Computed values

With HSE03, we obtain for PuTl3 (Pm-3m, no. 221) a net magnetization of 0.00 μB per atom.

Calculations on CdSnP2 (P-4m2) with SevenNet-l3i5 (machine-learned potential) yield an elastic stiffness c44 of 32.99 GPa, a ν_H of 0.295, a longitudinal acoustic velocity (polycrystalline average) of 4.312 km/s, an isotropic aggregate V_S of 2.327 km/s and a Debye temperature derived from elastic moduli of 260.1 K. When CdSnP2 (chalcopyrite, I-42d) is measured, the Debye temperature is 264 K.

With PET-MAD-S 1.6 (machine-learned potential), we obtain for Zr2GeC MAX phase a B_0 of 133 GPa.

With DFT-r2SCAN, we obtain for magnesium metasilicate post-perovskite (Cmcm, no. 63) an atomic volume of 8.1 Å³/atom. As measured, MgSiO3 (Pbca) has a volume of 10.39 Å³/atom (diffraction).

With DFT (LDA), we obtain for NbRuCo4 (F-43m, no. 216) (remark: doubtful) a heat of formation of -0.11 eV/atom.

With GFN1-xTB (tight binding), we obtain for SnSi8C (R3m, no. 160) (at 6 GPa) a calculated electronic band gap of 0.00 eV.

With vdW-DF3-opt1, we obtain for La5Y3Sb8 (R-3m, no. 166) an atomic volume of 32.0 Å³/atom.

Calculations on HoSH (P-6m2, no. 187) (in the HoSeH lattice) with BEEF-vdW yield a density of states N(E) averaged over approximately E_F ± 0.2 eV of 1.918 states/eV per atom, a Fermi-surface average of v_F of 0.534 10⁵ m/s, a spin polarisation of the electronic states near the Fermi level of -88.61 % and a largest local magnetic moment (spin contribution) of 3.683 Bohr magnetons.

Calculations on InSe (C2/m) with TASK (remark: doubtful) yield a directionally averaged hole effective mass (harmonic mean) of 0.410 m0. Experimentally, InSe (hexagonal) has a hole mass of 0.5 m_e (in the basal plane).

Calculations on Sn4Ta4TeSe3 (I4mm) with rVV10 (remark: without LO-TO splitting) yield a maximum zone-center phonon frequency (no LO-TO splitting) of 184 cm⁻¹.

Calculations on R-diniobium pentoxide (ε_biax = +1.5% in the (100) plane) with AM05 yield a conduction-band effective mass of 0.70 m0. Experiment gives Nb2O5 (α) an electron mass of 4 m_e (oxygen-deficient, n-type, Seebeck effect).

With DFT (LDA), we obtain for beta-niobium hemicarbide (P-31m, no. 162) a density of states N(E) averaged over approximately E_F ± 0.2 eV of 0.451 states/eV per atom.